[r²SCAN+rVV10, against HSE06's band edges] Ag2SiSe3 [Cmc21], Sb on Se's site: acceptor level above the VBM = 0.90 eV, depth of the defect's deepest level from the nearer band edge = 0.58 eV
[DFT-r2SCAN] trigonal PtCuSn2 [P-3m1, no. 164]: E_form = -0.32 eV/atom
[DFT-HSE06] orthorhombic Cu2CdSnTe2Se2 [Fmm2, no. 42]: calculated electronic band gap = 0.45 eV
[DFT-r2SCAN] HfCd [P4/nmm]: E_form = -0.10 eV/atom
[DFT-r2SCAN] Cu64O [F-43m], no spin: E_form = 0.01 eV/atom
[DFT-r2SCAN] tetragonal NdCu2Ge2(104) surface [I4/mmm, no. 139]: surface formation energy = 1.18 J/m2
[RPBE] Hf2Mn3Ge [P63/mmc], (11-20) surface: Ead of O using RPBE = -2.55 eV, Ead of N using RPBE = -2.20 eV, ΔE_N* − ΔE_O* (RPBE) = 0.352 eV
[DFT-r2SCAN] La3GaO6 [Cmc21], neutral O vacancy: change in total cell magnetization due to one vacancy = 0.00 μ_B
[DFT-r2SCAN] orthorhombic Sr2PdZn [Amm2, no. 38]: cell volume per atom = 29.4 Å^3/atom
[DFT-r2SCAN] tetragonal DyCd8 [I4/mmm, no. 139]: E_form = -0.14 eV/atom
[DFT-r2SCAN] MnPt5Sn [P4/mmm]: G-modulus = 74 GPa, Young's modulus = 198 GPa
[DFT-r2SCAN] tetragonal Sc4NiRh3 [P4/mmm, no. 123]: G-modulus = 53 GPa, Young's modulus = 142 GPa
[the study of adsorption in HSE06 (starting from r²SCAN+rVV10's structures)] monoclinic HgCd2Te3(010) surface [Cc, no. 9]: E_ads(O) from HSE06 = 2.44 eV, E_ads(S) from HSE06 = 0.82 eV, HSE06 adsorption energy difference ΔE_O* − ΔE_S* = 1.63 eV
[DFT-r2SCAN] hexagonal TaGa2 [P6222, no. 180]: cell volume per atom = 16.5 Å^3/atom
[DFT-r2SCAN] zinc blende beryllium monoxide: cell volume per atom = 6.8 Å^3/atom [measured: BeO (P63mc): volume 6.90 Å³/atom (diffraction)]
[DFT-r2SCAN] cubic zinc chromite(100) surface [Fd-3m, no. 227] (remark: on (100), N next to Cr, H to O): dissociation barrier of adsorbed NH3 (r2SCAN) = 1.29 eV, transition-state energy ETS for dissociative adsorption of NH3 (r²SCAN) = -0.166 eV
[DFT-r2SCAN] Mg3CdSe4 [Pmn21]: K0 = 50 GPa
[DFT-r2SCAN] tetragonal LaRu4B4(130) surface [P42/n, no. 86]: surface formation energy = 2.18 J/m2
[DFT-r2SCAN] monoclinic dibismuth trimolybdenum dodecaoxide [P21/c, no. 14]: calculated electronic band gap = 2.90 eV [measured: band gap 2.88 eV]
[DFT-r2SCAN] Ti3Re2Ni [P4/mmm], (110) surface, no spin: surface formation energy = 2.70 J/m2
[DFT-r2SCAN] monoclinic Ir16SnSi15 [Cm, no. 8], dilute Sn solute: enthalpy of solution of the dopant = 0.37 eV, dopant solution enthalpy ΔH_sol at the solid solubility limit = 0.58 eV, dopant relaxation volume = 7.7 Å^3, Eb (solute–vacancy) = 0.45 eV
[r²SCANh] monoclinic YBi3Ta12O36 [Cm, no. 8]: calculated Eg (with SOC) = 4.09 eV, mass density = 8.71 g/cm^3, energy relative to competing phases = 13 meV per atom
[DFT-HSE06] rhombohedral CdInAsS [R3m, no. 160]: calculated minimum direct band gap = 0.86 eV, calculated Eg (with SOC) = 0.74 eV
[DFT-r2SCAN] rhombohedral ErAuAl4Si2 [R-3m, no. 166]: signed spin polarisation of the current (majority +, minority −) = 0.00 %, minimum plasma energy ħω_p over all directions = 2.15 eV, largest principal value of the plasma frequency tensor = 5.08 eV, ρλ = 22.9 10⁻¹⁶ Ω m², ρλ along the best axis = 16.6 10⁻¹⁶ Ω m², worst-axis ρλ product = 94.9 10⁻¹⁶ Ω m²